When FeIrMn2 [Fm-3m] is calculated with LDA, the average volume per atom is 11.8 A^3/atom.

When Nb₂S₃Se [P3m1, #156] ((0001) plane strained biaxially by -2%) is calculated with PBE+D3(BJ), the average volume per atom is 18.7 A^3/atom.

When Cr₂S₃ [R3̄, #148] (uniaxial [0001] strain of +1.6%) is calculated with LDA, the average volume per atom is 14.9 A^3/atom.

When NbZrHfN₃ [P3m1, #156] is calculated with PBE, the average volume per atom is 11.6 A^3/atom.

We ran optB88-vdW on CoFeSi₄ [R3̄m, #166] (P = 5 GPa) and found that its average volume per atom is 12.7 A^3/atom.

We ran MACE-MPA-0+D3(BJ) (machine-learned potential) on Zn₄GeSi₃P₈ [P4̄, #81] and found that its average volume per atom is 19.2 A^3/atom.

When TaSi2C3 [P3m1] is calculated with PBE, the average volume per atom is 11.8 A^3/atom.

We ran PET-MAD-S 1.6 (machine-learned potential) on InPdCuAg [F4̄3m, #216] and found that its average volume per atom is 16.0 A^3/atom.

When unstrained SnZnCu2Se4 (I-42m) is measured, the volume is 22.93 Å³/atom (diffraction). We ran PET-MAD-S 1.6 (machine-learned potential) on SnZnCu₂Se₄ [I4̄2m, #121] ((100) plane strained biaxially by +1%) and found that its average volume per atom is 23.3 A^3/atom.

When CoFe₂Mn [P3m1, #156] is calculated with MACE-MPA-0 (machine-learned potential), the average volume per atom is 10.7 A^3/atom.

When YSc4Al2N7 [I4mm] (-2.4% biaxial strain in the (100) plane) is calculated with r²SCAN, the average volume per atom is 10.9 A^3/atom.

We ran r²SCAN on 2H-SiGe and found that its average volume per atom is 21.4 A^3/atom.

We ran MACE-MPA-0 (machine-learned potential) on NiCoFe [I4mm, #107] and found that its average volume per atom is 11.3 A^3/atom.

In experiments on Ge (Fd-3m), the volume is 22.63 Å³/atom (298 K, diffraction). When simple cubic Ge [Pm3̄m, #221] is calculated with GFN1-xTB (tight binding), the average volume per atom is 19.8 A^3/atom.

We ran PBEsol on AlGa₂As₂Sb [I4̄m2, #119] ((001) plane strained biaxially by +0.5%) and found that its average volume per atom is 24.8 A^3/atom.

When HfTiN2 [P4/mmm] is calculated with SCAN, the average volume per atom is 10.5 A^3/atom.

We ran PET-OMat-S (machine-learned potential) on RuPd₅Ge₃ [Amm2, #38] and found that its average volume per atom is 15.4 A^3/atom.

In the lab, Te (P3121) shows a volume of 33.94 Å³/atom (diffraction). When trigonal Te [P3₁21, #152] is calculated with LDA, the average volume per atom is 31.0 A^3/atom.

We ran PBE+U on Au2VO3 [C2/c] and found that its average volume per atom is 15.8 A^3/atom.

When LiNaSe₂ [P6̄m2, #187] is calculated with r²SCAN, the average volume per atom is 22.6 A^3/atom.

We ran PBEsol on ZrMoIr2Si2 [Pmc21] (at 8 GPa) and found that its average volume per atom is 14.4 A^3/atom.

In experiments on AlAs (F-43m), the volume is 22.67 Å³/atom (diffraction). When wurtzite AlAs [P63mc] is calculated with LDA, the average volume per atom is 22.5 A^3/atom.

We ran PET-OMat-S (machine-learned potential) on Ni₆PtPd [Pmm2, #25] and found that its average volume per atom is 12.1 A^3/atom.

We ran rev-vdW-DF2 on In₃La [Pm3̄m, #221] and found that its average volume per atom is 27.3 A^3/atom.

When TiWTa₂O₈ [Pm, #6] is calculated with CHGNet 0.3.0 (machine-learned potential) (remark: doubtful: it relaxed to a cell whose proportions differ from the given one's by over 8%), the average volume per atom is 12.1 A^3/atom.

We ran rev-vdW-DF2 on MoWTe₄ [P6̄m2, #187] ((0001) plane strained biaxially by -0.8%) and found that its average volume per atom is 25.3 A^3/atom.

When Zr₂TiHfS₈ [C222, #21] ((100) plane strained biaxially by +1.5%) is calculated with GFN1-xTB (tight binding), the average volume per atom is 23.5 A^3/atom.

When Cs₃KBrICl₂ [P4/mmm, #123] is calculated with PBEsol, the average volume per atom is 44.4 A^3/atom.

When CuBiOTe [P4/nmm] (-0.5% biaxial strain in the (001) plane) is calculated with r²SCAN, the average volume per atom is 19.5 A^3/atom.

Experiment gives SrSe (Fm-3m) a volume of 30.23 Å³/atom (diffraction). We ran PET-MAD-S 1.6+D3(BJ) (machine-learned potential) on rock-salt SrSe [Fm3̄m, #225] and found that its average volume per atom is 30.3 A^3/atom.

Experimentally, KMgSb (P4/nmm) has a volume of 31.65 Å³/atom (diffraction). We ran PBE on KMgSb [P4/nmm] and found that its average volume per atom is 32.6 A^3/atom.

We ran PBE on Co₈MoNb₂Ta [P4̄m2, #115] and found that its average volume per atom is 12.5 A^3/atom.